Computed values

## Hf₄Au₄In₃Ga (space group P-43m)
HSE12 results
hole effective mass (harmonic mean over directions): 0.472 m₀
Voigt–Reuss–Hill shear modulus: 64.96 GPa
Hill-averaged Young's modulus: 166.8 GPa
highest phonon frequency at q = 0 for the cell used in the calculation: 185.6 cm^-1
energy of mixing ΔE_mix (reference states: HfAuIn and HfAuGa, both in space group F-43m): 8.497 meV/atom
Hill-averaged Poisson ratio: 0.283

## Sr₂IrRhN₂ (space group Pmmm)
hybrid DFT (HSE06) results
DOS near E_F (about ±0.2 eV): 0.259 states/eV per atom

## indium (space group Cmcm)
PET-OMAD-S (machine-learned potential) results
remark: doubtful: it relaxed to a cell whose proportions differ from the given one's by over 8%
mean atomic volume: 25.7 A^3/atom
experiment: In (I4/mmm): volume = 26.14 Å³/atom (diffraction)

## TeSe₂ (space group R-3m), +1.5% uniaxial strain parallel to [1-100]
r²SCANh results
remark: doubtful
calculated minimum direct energy gap: 0.483 eV

## indium monosulfide (space group Fmm2)
rVV10 results
wavenumber of the lowest-lying optical phonon at the Brillouin zone centre (negative if imaginary): 39.33 cm^-1

## V2Mn (space group I4/mmm), -1% biaxial strain in the (110) plane
HISS results
calculated VBM–CBM gap: 0.00 eV

## SnGe3SeTe3 (space group Pm), -1% biaxial strain in the (001) plane
r²SCAN+rVV10 results
mean atomic volume: 27.8 A^3/atom

## CsMg₂Cd₂Bi₃ (space group P4mm)
DFT (PBEsol) results
elastic constant C44: 3.20 GPa
Hill-averaged Poisson ratio: 0.361
longitudinal sound velocity v_l (polycrystalline): 2.228 km/s
transverse acoustic velocity v_T in polycrystalline form: 1.039 km/s
elastic-constant Debye temperature T_D: 109.0 K

## carbon ditelluride (space group Pa-3)
vdW-DF2 results
mean atomic volume: 41.3 A^3/atom

## cubic tin dioxide (space group Pa-3), ε = +1% along [111], all other strain components zero
DFT (r2SCAN) results
wavenumber of the lowest-lying optical phonon at the Brillouin zone centre (negative if imaginary): 109.6 cm^-1

## ordered GaAs₀.₅Sb₀.₅ (space group P3m1)
PET-OMAD-S (machine-learned potential) results
mean atomic volume: 25.6 A^3/atom

## CaAuSb (space group P63mc), +2.4% uniaxial strain along [1-100]
GAM results
remark: doubtful: this method may have relaxed the cell to another structure than the given one
mean atomic volume: 27.5 A^3/atom
experiment: unstrained CaAuSb (P63/mmc): volume = 23.85 Å³/atom (diffraction)

## Ca₈N₂Sb₂TeSe (space group Amm2)
MACE-MPA-0 (machine-learned potential) results
remark: without LO-TO splitting
ω_max(Γ): 417 cm^-1

## SrMgPdGe₂ (space group I-4m2)
mBEEF results
calculated VBM–CBM gap: 0.00 eV

## Sr4SbTe2Cl (space group I4/mmm)
PET-MAD-S 1.6 (machine-learned potential) results
formation energy per atom: -1.96 eV/atom

## Mg₄Cd₂TeSe₅ (space group P1), +2% uniaxial strain parallel to [001]
TPSSh results
calculated VBM–CBM gap: 2.51 eV

## CaLiZrIn (space group F-43m)
BEEF-vdW results
calculated VBM–CBM gap: 0.00 eV

## TaIrGe (space group F-43m)
RS-DDH results
calculated minimum direct energy gap: 2.016 eV

## CsZnTlH₄ (space group I4mm)
hybrid DFT (HSE06) results
formation energy per atom: 0.06 eV/atom

## Be₂Zn₂SeTe₃ (space group Cm)
PET-MAD-S 1.6 (machine-learned potential) results
Voigt–Reuss–Hill shear modulus: 32.96 GPa
Hill-averaged Young's modulus: 82.13 GPa
Hill-averaged Poisson ratio: 0.246
longitudinal sound velocity v_l (polycrystalline): 4.303 km/s
transverse acoustic velocity v_T in polycrystalline form: 2.497 km/s
elastic-constant Debye temperature T_D: 286.1 K

## ordered Sn₀.₄Si₀.₆ (space group Cm)
hybrid DFT (HSE06) results
calculated VBM–CBM gap: 0.38 eV

## CaZnSn (space group P63mc), at 0.5 GPa
DFT (r2SCAN) results
mean atomic volume: 23.4 A^3/atom
experiment: CaZnSn (P63mc) at ambient pressure: volume = 23.86 Å³/atom (diffraction)

## KLiMg2Bi2 (space group P4mm)
LAK results
mean atomic volume: 33.1 A^3/atom

## KLiSe (space group P4/nmm)
DFT-LDA results
formation energy per atom: -1.28 eV/atom

## Sc₃Cu₂Zn (space group P4/mmm), +1% uniaxial strain parallel to [110]
MACE-MPA-0 (machine-learned potential) results
remark: without LO-TO splitting
ω_max(Γ): 167 cm^-1

## Ga₃BN₂P₂ (space group P-4m2)
MACE-MPA-0 (machine-learned potential) results
bulk elastic modulus: 93 GPa

## Ba₃SeO₆ (space group R-3)
DFT (PBEsol) results
calculated VBM–CBM gap: 2.79 eV

## ZrAgGa₂ (space group P4/mmm)
SevenNet-l3i5 (machine-learned potential) results
mean atomic volume: 18.0 A^3/atom

## YTiRuAg (space group P4mm)
vdW-DF2 results
formation energy per atom: -0.37 eV/atom

## SrNiSi₂ (space group R-3m)
DFT-LDA results
bulk resistivity × MFP, basal plane: 14.91 10⁻¹⁶ Ω m²
bulk resistivity × MFP, c direction: 24.69 10⁻¹⁶ Ω m²

## MgGa₂Ge (space group P4/mmm)
rVV10 results
DOS near E_F (about ±0.2 eV): 0.430 states/eV per atom

## IrZnCuGa (space group F-43m)
PET-OMAD-S (machine-learned potential) results
mean atomic volume: 13.2 A^3/atom